First-principles data

We ran r2SCAN meta-GGA on a neutral Ti interstitial in TiSiO4 (I-4m2) (under -1.5% of biaxial strain in the (001) plane (on the ordered crystal's own axes), 24-atom cell) and found that its net spin moment of the cell is 2 μB and its largest spin moment on one atom is 1.609 μB.

When orthorhombic GeSe is calculated with HSE06@PBE, the calculated band gap is 1.16 eV. Experiment gives GeSe (Pnma) a band gap of 1.0 eV (single crystal, optical absorption).